First-principles data

Hg3BeS4 [No. 1]
functional: TASK
computed largest Eg near the Fermi energy: 1.134 eV
computed energy gap between occupied and unoccupied states: 1.134 eV

Bi2OS2 [No. 72]
functional: HSE06
computed largest Eg near the Fermi energy: 2.206 eV
computed energy gap between occupied and unoccupied states: 2.206 eV
measured: Bi2OS2 (tetragonal layered, CeOBiS2 type, P4/nmm): band gap 0.99 eV (powder, diffuse reflectance)

CdIn2GeO6 [R3], neutral Ne interstitial, 40-atom cell
functional: HSE12
computed largest Eg near the Fermi energy: 3.154 eV
computed energy gap between occupied and unoccupied states: 3.154 eV

Al5GaP2As4 [No. 156]
functional: HISS
computed largest Eg near the Fermi energy: 2.262 eV
computed energy gap between occupied and unoccupied states: 2.262 eV

VAgSrO4 [No. 11], Mg substitutional on Ag, sublattice concentration 1/4
functional: HSE06
remark: doubtful: a missing or small moment may come from starting with too little spin, or none
computed largest Eg near the Fermi energy: 3.600 eV
computed energy gap between occupied and unoccupied states: 0.000 eV

ZnSc2O4 [No. 160], Ti substitutional on Sc (4-fold site), sublattice concentration 1/8
functional: LDA+U
computed largest Eg near the Fermi energy: 2.859 eV
computed energy gap between occupied and unoccupied states: 0.000 eV

Ta2O5 (tantalum pentoxide) [No. 65]
functional: HSE06
computed largest Eg near the Fermi energy: 3.574 eV
computed energy gap between occupied and unoccupied states: 3.574 eV
measured: Ta2O5 (Amm2): band gap 4.0 eV (powder, diffuse reflectance)

GaBNP [No. 26], Si substitutional on B, sublattice concentration 1/8
functional: HSE06
computed largest Eg near the Fermi energy: 0.840 eV
computed energy gap between occupied and unoccupied states: 0.000 eV

LiH3N3C3O3Cl [R3m], S substituting for Cl, 1 in 4
functional: HSE06
computed largest Eg near the Fermi energy: 2.715 eV
computed energy gap between occupied and unoccupied states: 2.015 eV
cell spin magnetic moment: 1 μ_B
maximum atom-resolved spin moment: 0.516 μ_B

AgC4N3 (silver tricyanomethanide) [No. 46], B substitutional on N (site 2 of 2), 16.7% B doping
functional: evGW0@r2SCAN
remark: doubtful
computed largest Eg near the Fermi energy: 3.155 eV

AlScN2 [No. 6]
functional: HSE06
computed largest Eg near the Fermi energy: 4.452 eV
computed energy gap between occupied and unoccupied states: 4.452 eV

AgInTe2 (silver indium telluride) [No. 122], P substitutional on Te, sublattice concentration 1/16
functional: r²SCAN
computed largest Eg near the Fermi energy: 0.556 eV
computed energy gap between occupied and unoccupied states: 0.000 eV
measured: undoped AgInTe2 (chalcopyrite, I-42d): band gap 0.95 eV (thermal gap at 0 K)

SnSb2Te4 [No. 166], Se substitutional on Te (3-fold site), sublattice concentration 1/16
functional: HSE12s
computed largest Eg near the Fermi energy: 0.542 eV
computed energy gap between occupied and unoccupied states: 0.542 eV

Zn2Cd2Mg3O7 [No. 8], Cu substitutional on Mg (site 3 of 3), sublattice concentration 1/9
functional: HSE06
computed largest Eg near the Fermi energy: 2.283 eV
computed energy gap between occupied and unoccupied states: 2.283 eV
cell spin magnetic moment: 1 μ_B
maximum atom-resolved spin moment: 0.762 μ_B

CdMg3S2Se2 [No. 35], neutral vacancy on the Se sublattice, 32-atom simulation cell
functional: HSE06
computed largest Eg near the Fermi energy: 2.697 eV
computed energy gap between occupied and unoccupied states: 2.697 eV

Ga2Te5 [I4/m], Sc substituting for Ga, 1 in 8
functional: evGW0@r2SCAN
computed largest Eg near the Fermi energy: 1.716 eV
computed energy gap between occupied and unoccupied states: 1.716 eV
measured: Ga2Te5 (I4/m): smallest direct gap 1.36 eV (film, optical absorption corrected for scattering)

Al2B4N3P3 [No. 21]
functional: GGA-PBEsol
computed largest Eg near the Fermi energy: 0.247 eV
computed energy gap between occupied and unoccupied states: 0.247 eV

VCsCl6 [No. 216], Ge substitutional on vanadium, sublattice concentration 1/4
functional: DD-PBE0
computed largest Eg near the Fermi energy: 1.637 eV
cell spin magnetic moment: 1 μ_B
maximum atom-resolved spin moment: 0.128 μ_B

2H-BaNiO3 [P63/mmc]
functional: mTASK
computed largest Eg near the Fermi energy: 1.997 eV
computed energy gap between occupied and unoccupied states: 1.997 eV

Pb8Se5Te3 [No. 12]
functional: DD-PBE0
computed largest Eg near the Fermi energy: 0.720 eV
computed energy gap between occupied and unoccupied states: 0.720 eV

PdSr2TeO6 [No. 12], Se substitutional on Te, 25% Se doping
functional: AK13
computed largest Eg near the Fermi energy: 1.428 eV
computed energy gap between occupied and unoccupied states: 1.428 eV

Sn4HfS2Se8 [No. 156], Ti substitutional on Sn (site 2 of 4), sublattice concentration 1/12
functional: HSE06
computed largest Eg near the Fermi energy: 0.498 eV
computed energy gap between occupied and unoccupied states: 0.498 eV

AlGa2InP4 [No. 25]
functional: r²SCAN
computed largest Eg near the Fermi energy: 1.831 eV
computed energy gap between occupied and unoccupied states: 1.831 eV

Sc2LuLaSe6 [No. 156], neutral La-on-Sc antisite (site 2 of 2), 30-atom simulation cell
functional: HSE06
computed largest Eg near the Fermi energy: 1.603 eV
computed energy gap between occupied and unoccupied states: 1.603 eV